Simulation summary

When YIr2B2 in Fddd is calculated with r²SCAN (remark: has imaginary modes; without LO-TO splitting), the top optical phonon is 837 cm⁻¹.
When RhPS in Pca21 is calculated with r²SCAN (remark: without LO-TO splitting), the top optical phonon is 469 cm⁻¹.
When (C8H14N2)Br2 in P-1 is calculated with r2SCAN+rVV10 (remark: without LO-TO splitting), the top optical phonon is 3191 cm⁻¹.
When Ce2NCl3 in Ibam is calculated with r2SCAN+U (remark: without LO-TO splitting), the top optical phonon is 565 cm⁻¹.
When ordered BaAs0.5P0.5 in Cm is calculated with r2SCAN+rVV10 (remark: without LO-TO splitting), the top optical phonon is 323 cm⁻¹.
When chalcopyrite zinc tin arsenide is calculated with r2SCAN+rVV10 (remark: without LO-TO splitting), the top optical phonon is 242 cm⁻¹.
When CaHBr (calcium hydride bromide) in P4/nmm is calculated with r2SCAN+rVV10 (remark: without LO-TO splitting), the top optical phonon is 1042 cm⁻¹.
When BiHSe2O6 in Cmc21 is calculated with r2SCAN+rVV10 (remark: without LO-TO splitting), the top optical phonon is 3696 cm⁻¹.
When Ir5Ba6O16 in Cmce is calculated with r²SCAN (remark: has imaginary modes; without LO-TO splitting), the top optical phonon is 712 cm⁻¹.
We ran r2SCAN+rVV10 on C4H6ClLiN2 in Pca21 (remark: without LO-TO splitting) and found that its top optical phonon is 3127 cm⁻¹.
When Ag2MnInSe4 in I-4 is calculated with r2SCAN+rVV10 (remark: without LO-TO splitting), the top optical phonon is 238 cm⁻¹.
When NbSrAsO6 in P312 is calculated with r²SCAN (remark: without LO-TO splitting), the top optical phonon is 747 cm⁻¹.
We ran r²SCAN on CaSe2 in I4/mcm (remark: without LO-TO splitting) and found that its top optical phonon is 269 cm⁻¹.
When Fe(SO4)F in C2/c is calculated with r2SCAN+U (remark: without LO-TO splitting), the top optical phonon is 1188 cm⁻¹.
When NiNb2O6 (nickel niobate) in P42/mnm is calculated with r2SCAN+U (remark: has imaginary modes; without LO-TO splitting), the top optical phonon is 857 cm⁻¹. As measured, NiNb2O6 (columbite, orthorhombic, Pbcn) has a highest zone-centre phonon of 882 cm⁻¹ (powder, 300 K, micro-Raman).
We ran r²SCAN on A-type Y2O3 in P-3m1 (remark: without LO-TO splitting) and found that its top optical phonon is 503 cm⁻¹. As measured, Y2O3 (Ia-3) has a highest zone-centre phonon of 592 cm⁻¹ (powder, Raman).